Calculated properties

Task: estimate the DFT (PBEsol) result for 2H delafossite cuprous aluminate.
Answer: E$_f$ -2.08 eV per atom

Task: estimate the DFT (PBEsol) result for La$_2$Be$_3$As$_3$P in Amm2, #38 (remark: doubtful: it includes the strain energy of another functional's geometry).
Answer: E$_f$ -0.51 eV per atom

Task: estimate the DFT (PBEsol) result for the (11-20) surface of SnCdTe2 in R-3m (8.7 Å film).
Answer: VBM depth below vacuum 4.43 eV

Q: What does SCAN give for a neutral W monovacancy (V$_{W}$) (next to 8 W) in W$_4$Nb in I4/mmm, #139 (25-atom cell)?
A: The electronic density of states near the Fermi level (within about 0.4 eV) is 0.542 states/eV per atom.

Task: estimate the MACE-MPA-0 (machine-learned potential) result for Zn$_5$S$_2$Se$_2$Te(11$\bar{2}$0) in R3m, #160 (6.1 Å film).
Answer: surface energy γ 0.28 J/m2

Task: estimate the DFT (PBE) result for AuMg$_3$(0001) in P6$_3$/mmc, #194 (12.9 Å film).
Answer: electronic density of states near the Fermi level (within about 0.2 eV) 0.339 states/eV per atom

Q: What does SevenNet-0 (machine-learned potential) give for Co2PtTiAl4 in Amm2 (remark: doubtful: it relaxed to a cell whose proportions differ from the given one's by over 8%)?
A: The cell volume per atom is 13.6 Å^3/atom.

Q: What does DFT (PBEsol) give for Ga$_3$AlP$_3$As in Amm2, #38?
A: The computed energy gap is 1.19 eV.

Q: What does PET-MAD-S 1.6 (machine-learned potential) give for SnGe$_5$ in P3m1, #156?
A: The cell volume per atom is 25.1 Å^3/atom.

Task: estimate the rev-vdW-DF2 result for a neutral Se vacancy (next to 3 W) in WMoSe4 in P-6m2 (24-atom cell).
Answer: computed largest spacing between adjacent energy levels near the Fermi level 0.610 eV and computed energy gap between occupied and unoccupied states 0.610 eV
As measured, Mo0.5W0.5Se2 (monolayer, P63/mmc) has an optical gap of 1.65 eV (monolayer, 12 K, photoluminescence).

Task: estimate the DFT (PBEsol) result for a neutral B monovacancy (V$_{B}$) in AlB$_3$P$_4$ in P$\bar{4}$3m, #215 (32-atom cell) (remark: doubtful: the moment doesn't fit the electron count, so bands are partly filled on this k-mesh).
Answer: total spin moment m$_s$ of the cell 0.778 μ_B and maximum spin magnetic moment on a single atom 0.055 μ_B

Q: What does r2SCAN+D3(BJ) give for Ga on the Mg site (Ga$_{Mg}$) (site 2 of 3) in SnMgO$_2$ in Pm, #6 (1 in 6)?
A: The computed largest spacing between adjacent energy levels near the Fermi level is 1.907 eV and the computed energy gap between occupied and unoccupied states is 0.000 eV.

Task: estimate the DFT (LDA) result for InAlO3 in C2/m.
Answer: E$_f$ -2.58 eV per atom

Q: What does PET-OMAD-S (machine-learned potential) give for In3Ga2N5 in Cm?
A: The cell volume per atom is 13.7 Å^3/atom.

Task: estimate the DFT (PBE) result for Ni$_3$CoFe$_2$ in C2, #5.
Answer: minimum atomic pair distance r$_{min}$ 2.477 Å

Q: What does DFT (PBEsol) give for Al$_2$GaIn$_2$As$_5$ in Cm, #8?
A: The computed minimum vertical band gap is 0.526 eV.